{"compound": "MgGeO3", "space_group": "P21/m", "method": "r²SCAN+rVV10", "shear modulus [GPa]": 32.0, "Young's modulus (Y) [GPa]": 83.2, "Poisson's ratio ν": 0.30, "calculated density [g cm⁻³]": 4.06, "bulk modulus of elasticity [GPa]": 53.4, "universal anisotropy": 23, "observed": "MgGeO3 (ilmenite, R-3): density 4.97 g/cm³, bulk modulus 187 GPa"}
{"compound": "tetragonal NiO6PtSn", "space_group": "P42nm, #102", "method": "r²SCAN+U", "shear modulus [GPa]": 70.7, "Young's modulus (Y) [GPa]": 185, "Poisson's ratio ν": 0.31, "calculated density [g cm⁻³]": 7.83, "bulk modulus of elasticity [GPa]": 152, "universal anisotropy": 3.5}
{"compound": "rhombohedral Ca2CuPd3", "space_group": "R-3m, #166", "method": "DFT-r2SCAN", "shear modulus [GPa]": 39.4, "Young's modulus (Y) [GPa]": 104, "Poisson's ratio ν": 0.32, "calculated density [g cm⁻³]": 7.04, "bulk modulus of elasticity [GPa]": 97.7, "universal anisotropy": 0.38}
{"compound": "PdCuIn", "space_group": "I4mm", "method": "DFT-r2SCAN", "shear modulus [GPa]": 23.2, "Young's modulus (Y) [GPa]": 65.8, "Poisson's ratio ν": 0.42, "calculated density [g cm⁻³]": 10.1, "bulk modulus of elasticity [GPa]": 132, "universal anisotropy": 31}
{"compound": "MgBeSe2", "space_group": "I-42d", "method": "DFT-r2SCAN", "shear modulus [GPa]": 30.1, "Young's modulus (Y) [GPa]": 77.8, "Poisson's ratio ν": 0.29, "calculated density [g cm⁻³]": 3.72, "bulk modulus of elasticity [GPa]": 62.2, "universal anisotropy": 0.77}
{"compound": "SnGe6Se8", "space_group": "R-3", "method": "r²SCAN+rVV10", "shear modulus [GPa]": 15.1, "Young's modulus (Y) [GPa]": 38.1, "Poisson's ratio ν": 0.26, "calculated density [g cm⁻³]": 5.07, "bulk modulus of elasticity [GPa]": 22.5, "universal anisotropy": 4.8}
{"compound": "LaMgRu", "space_group": "Cmce", "method": "DFT-r2SCAN", "shear modulus [GPa]": 23.6, "Young's modulus (Y) [GPa]": 61.7, "Poisson's ratio ν": 0.31, "calculated density [g cm⁻³]": 6.07, "bulk modulus of elasticity [GPa]": 51.0, "universal anisotropy": 2.0}
{"compound": "La6PdSn2", "space_group": "P-62m", "method": "DFT-r2SCAN", "shear modulus [GPa]": 19.5, "Young's modulus (Y) [GPa]": 51.3, "Poisson's ratio ν": 0.31, "calculated density [g cm⁻³]": 6.70, "bulk modulus of elasticity [GPa]": 45.8, "universal anisotropy": 0.06}